Calculated properties

When AlAs₃Ga₄Sb₂ in Imm2 (+1.5% isotropic strain within the (100) plane) is calculated with r2SCAN, the V/N is 25.7 Å³/atom.
When Rb2TiWN4 in I-4 is calculated with PBEsol, the V/N is 18.3 Å³/atom.
When Ba₂C₃ in Pnnm is calculated with MACE-MPA-0 (machine-learned potential) (remark: doubtful), the V/N is 23.3 Å³/atom.
When MgGeO3 in P21/m is calculated with rev-vdW-DF2, the V/N is 12.3 Å³/atom. In experiments on MgGeO3 (C2/c), the volume is 10.88 Å³/atom (293 K, diffraction).
When bromoform (CHBr₃) in P6₃ (under 3 GPa pressure) is calculated with rVV10, the V/N is 20.0 Å³/atom.
We ran PBEsol on Na2AuCoO4 in Pm (at 2 GPa) and found that its V/N is 13.2 Å³/atom.
When NiAs-type TeTi (under 1.5 GPa pressure) is calculated with N12, the V/N is 19.4 Å³/atom. Experimentally, TeTi (P63/mmc) at ambient pressure has a volume of 20.34 Å³/atom (diffraction).
We ran SevenNet-l3i5 (machine-learned potential) on Co7CuN2 in P4/mmm and found that its V/N is 10.3 Å³/atom.
We ran r2SCAN-L on tetrataenite (FeNi) (uniaxial strain ε = +1.2% along [001]) and found that its V/N is 11.2 Å³/atom. When unstrained FeNi (P4/mmm) is measured, the volume is 11.49 Å³/atom (diffraction).
We ran PET-MAD-S 1.6 (machine-learned potential) on BMg₃N₃ in P4/mmm and found that its V/N is 10.7 Å³/atom. In the lab, BMg3N3 (P63/mmc) shows a volume of 12.46 Å³/atom (diffraction).
We ran r2SCAN on Br₄HgLi₂ in Ama2 and found that its V/N is 28.8 Å³/atom.
We ran rev-vdW-DF2 on Pt₄S₇Se₃Zr in P3m1 (-0.8% isotropic strain within the (0001) plane) and found that its V/N is 19.5 Å³/atom.
We ran PET-OMat-S (machine-learned potential) on Al₇Mn₂ in C2/m and found that its V/N is 14.4 Å³/atom.
We ran r2SCAN on N₄Nb₂VZr in P2/m (magnetic moments reversed on every other (001) plane) and found that its V/N is 10.8 Å³/atom.
We ran HSE06 on GeIr in Pnma and found that its V/N is 15.4 Å³/atom. Experiment gives it a volume of 15.37 Å³/atom (diffraction).
We ran r2SCAN+SOC on SiV in P2₁3 and found that its V/N is 13.1 Å³/atom.